{"formula": "Al3PAs2", "sg": "Imm2", "case": "at 6 GPa", "xc": "CHGNet 0.3.0 (machine-learned potential)", "lowest optical phonon at the zone centre (negative if imaginary) [cm⁻¹]": -65.72}
{"formula": "Ru3CN2", "sg": "Amm2", "xc": "PET-OMat-S (machine-learned potential)", "lowest optical phonon at the zone centre (negative if imaginary) [cm⁻¹]": -151.7}
{"formula": "LaAgZn", "sg": "P-6m2", "xc": "vdW-DF", "lowest optical phonon at the zone centre (negative if imaginary) [cm⁻¹]": 99.49}
{"formula": "Sc2O3", "sg": "Ia-3", "case": "on the lattice of Lu2O3", "xc": "PET-MAD-S 1.6 (machine-learned potential)", "lowest optical phonon at the zone centre (negative if imaginary) [cm⁻¹]": 116.3}
{"formula": "LiGaS2", "sg": "P3m1", "xc": "DFT-PBE", "lowest optical phonon at the zone centre (negative if imaginary) [cm⁻¹]": 79.68}
{"formula": "zinc-blende GaAs", "sg": "F-43m", "case": "-1.6% biaxial strain in the (001) plane", "xc": "PET-OMat-S (machine-learned potential)", "lowest optical phonon at the zone centre (negative if imaginary) [cm⁻¹]": 256.9}
{"formula": "4H-ZnS", "sg": "P63mc", "case": "+3.6% biaxial strain in the (0001) plane, other dimensions held", "xc": "DFT-PBE", "lowest optical phonon at the zone centre (negative if imaginary) [cm⁻¹]": 59.95, "mean electronic relative permittivity": 5.979, "measured": "unstrained ZnS (sphalerite, F-43m): electronic permittivity 5.2"}
{"formula": "Sr2CaO3", "sg": "P-3m1", "case": "-2.4% biaxial strain in the (0001) plane", "xc": "DFT-PBE", "lowest optical phonon at the zone centre (negative if imaginary) [cm⁻¹]": 97.35, "mean electronic relative permittivity": 3.836, "long-wavelength refractive index (mean over directions)": 1.958, "birefringence (extraordinary less ordinary index)": 0.021}
{"formula": "Pt4GeSi3", "sg": "Pmc21", "xc": "PET-OMAD-S (machine-learned potential)", "lowest optical phonon at the zone centre (negative if imaginary) [cm⁻¹]": 13.82}
{"formula": "beta-Ge3N4", "sg": "P63/m", "case": "+3% biaxial strain in the (0001) plane", "xc": "r2SCAN+D3(BJ)", "lowest optical phonon at the zone centre (negative if imaginary) [cm⁻¹]": 113.4, "mean electronic relative permittivity": 4.966, "long-wavelength refractive index (mean over directions)": 2.228, "measured": "unstrained Ge3N4 (Fd-3m): refractive index 2.4 (Brillouin scattering combined with laser ultrasonics)"}
{"formula": "Zn2SSe", "sg": "P-4m2", "xc": "PET-MAD-S 1.6+D3(BJ) (machine-learned potential)", "lowest optical phonon at the zone centre (negative if imaginary) [cm⁻¹]": 83.12}
{"formula": "LiSbS3", "sg": "R3c", "xc": "DFT-PBE", "lowest optical phonon at the zone centre (negative if imaginary) [cm⁻¹]": 90.78}